DFT results

## δ-tungsten mononitride (11-20) surface, d_slab = 9.9 Å
r2SCAN results
work function: 4.5 eV
observed: WN (phase not stated): work function 5 eV

## tetragonal LaSn2Pb (P4/mmm)
PET-OMat-S (machine-learned potential) results
transverse speed of sound in a polycrystal: 1.566 km/s
elastic Debye temperature: 170.2 K

## monoclinic ordered NiPt3Ge0.5Si1.5 (Pm)
revTPSS results
density of states within about 0.4 eV of the Fermi level: 0.274 states/eV per atom

## orthorhombic ZrPtSi (001) surface (Pnma), d_slab = 7.5 Å
PBEsol results
surface energy: 2.5 J/m2

## cubic lead fluoride (111) surface (Fm-3m), d_slab = 13.6 Å
PBEsol results
remark: doubtful
mean distance to the nearest neighbour: 2.467 Å
shortest distance between two atoms: 2.436 Å

## monoclinic Zr4CN3 (C2/m)
SevenNet-0 (machine-learned potential) results
shear modulus (Hill average): 111.9 GPa
Young's modulus (Hill average): 290.3 GPa
Poisson's ratio (Hill average): 0.297
longitudinal speed of sound in a polycrystal: 7.468 km/s
transverse speed of sound in a polycrystal: 4.014 km/s
elastic Debye temperature: 574.6 K

## orthorhombic zirconium diphosphide (010) surface (Pnma), d_slab = 7.0 Å
RPBE results
remark: doubtful: it includes the strain energy of another functional's geometry
surface energy: 1.3 J/m2

## hexagonal W3HfS8 (P-6m2), Sb at the W position (site 2 of 2), substitution level 1/9
PBE+D3(BJ) results
substitution energy: 4.4 eV

## silicon
optB88-vdW results
volume: 20 Å³/atom
observed: volume 20.02 Å³/atom (diffraction)

## orthorhombic MgCuAg (Imma)
PET-OMat-S (machine-learned potential) results
remark: doubtful: the cell and its end members may not have kept one structure
energy of mixing from MgCu2 and MgAg2 in the Fd-3m structure: 23.36 meV/atom

## triclinic AlInGa4P3As3 (P1)
PET-OMat-S (machine-learned potential) results
shear modulus (Hill average): 38.55 GPa
Young's modulus (Hill average): 96.42 GPa
highest zone-centre vibration of the computed cell: 380.9 cm⁻¹
energy of mixing from In2Ga4P3As3 and Al2Ga4P3As3 in the P1 structure: 9.642 meV/atom
Poisson's ratio (Hill average): 0.251
Vickers hardness (empirical estimate): 5.821 GPa

## RuNiSi4 (P4/mmm), (101) surface, 6.4 Å film
PBE results
surface energy: 1.1 J/m2